delafossite AgScO2 (R-3m), (11-20) surface plane, t_film = 4.8 Å; optB88-vdW; surface energy 1.4 J/m²
silicon diselenide (P21/c); MACE-MPA-0+D3(BJ) (machine-learned potential); energy of formation -0.4 eV per atom [expt.: SiSe2 (Ibam): formation enthalpy -180 kJ/mol, or -0.61 eV/atom (298 K, thermochemical tables)]
InGa2AlSb4 (P-42m); r²SCAN; lattice constant a 6.245 Å; lattice constant c 6.259 Å
ZnRh2Mg2 (P4/mbm), neutral antisite Mg on the Zn sublattice (MgZn), supercell size: 40 atoms, reference: pure elements; r²SCAN; defect formation energy 0.3 eV
Hf2N2O (I4/mmm), As substituting for O (AsO), 1 out of 5; GGA-PBEsol; net spin moment of the cell 1 μB; largest spin moment on one atom 0.324 μB
trirutile-type nickel tantalate, C substituting for Ni (CNi), 1 out of 4; r²SCAN; net spin moment of the cell 6 μB; largest spin moment on one atom 1.708 μB
Cu4Ag8La (C2/m), Au substituting for Ag (AuAg) (14-fold site), 1 out of 16; r2SCAN+SOC; density of states within about 0.4 eV of the Fermi level 0.341 states/eV per atom
Ti3MoIr (Cmcm), (001) surface, 8.8 Å film; GGA-PBEsol; work function 4.6 eV
MnFe (P-6m2), Al substituting for Fe, 1 in 18; BEEF-vdW; density of states within about 0.4 eV of the Fermi level 1.324 states/eV per atom
AlRbCs2Cl6 (Fm-3m), neutral Rb interstitial (Rb_i), 30-atom supercell; GGA-PBEsol; net spin moment of the cell 1 μB; largest spin moment on one atom 0.405 μB
AgCu3Pd6Sb2 (Cm); HISS; density of states within about 0.4 eV of the Fermi level 0.252 states/eV per atom
ScZnGa5 (P4/mmm), neutral Ga interstitial, 28-atom cell; HISS; density of states within about 0.4 eV of the Fermi level 0.280 states/eV per atom